DFT results

YAuZn4 (F-43m) / DFT-PBEsol / formation energy per atom -0.3 eV atom⁻¹
Bi4Te3 (R-3m) / r2SCAN+D4 (remark: doubtful: it includes the strain energy of another functional's geometry) / formation energy per atom -0.2 eV atom⁻¹
ZrSn4S4Se6 (P3m1) / rSCAN (remark: doubtful: it includes the strain energy of another functional's geometry) / formation energy per atom -0.7 eV atom⁻¹
Mo2AsN (Pmm2) / OFR2 / formation energy per atom -0.2 eV atom⁻¹
Ca2Ni3As (R-3m) / DFT-HSE06 (remark: doubtful: it includes the strain energy of another functional's geometry) / formation energy per atom -0.4 eV atom⁻¹
Mg5Ru4In (P4/mmm) / DFT-r2SCAN / formation energy per atom 0.1 eV atom⁻¹
Pd5Ag2S (I4mm) / optB86b-vdW / formation energy per atom -0.1 eV atom⁻¹
LuNi6Se8 (Fm-3m) / DFT-HSE06 / formation energy per atom -0.5 eV atom⁻¹
Cu2ZnSnS4 (Fmm2) / DFT-r2SCAN / formation energy per atom -0.6 eV atom⁻¹ [experimental value: Cu2ZnSnS4 (I-4): formation enthalpy -467.6 kJ/mol, or -0.6058 eV/atom]
FeCd2Al3Ga3 (P-62m) / DFT-PBEsol / formation energy per atom 0.0 eV atom⁻¹
PdS2Br6 (P-1) / N12 (remark: doubtful: it includes the strain energy of another functional's geometry) / formation energy per atom -0.1 eV atom⁻¹
Cs2SnCl6 (I4/mmm), starting from the P4/mnc structure / PET-MAD-S 1.6 (machine-learned potential) / formation energy per atom -1.8 eV atom⁻¹
NaOsOBr4 (C2/m) / DFT (LDA) (remark: doubtful: it includes the strain energy of another functional's geometry) / formation energy per atom -1.1 eV atom⁻¹
Ta4SnC2S (P-6m2) / DFT-PBEsol / formation energy per atom -0.6 eV atom⁻¹
Cd3SbBr3 (Pm-3m) / DFT-r2SCAN / formation energy per atom -0.7 eV atom⁻¹
Sr2Ca2Sb2Se (I4/mmm) / MACE-MPA-0 (machine-learned potential) / formation energy per atom -1.2 eV atom⁻¹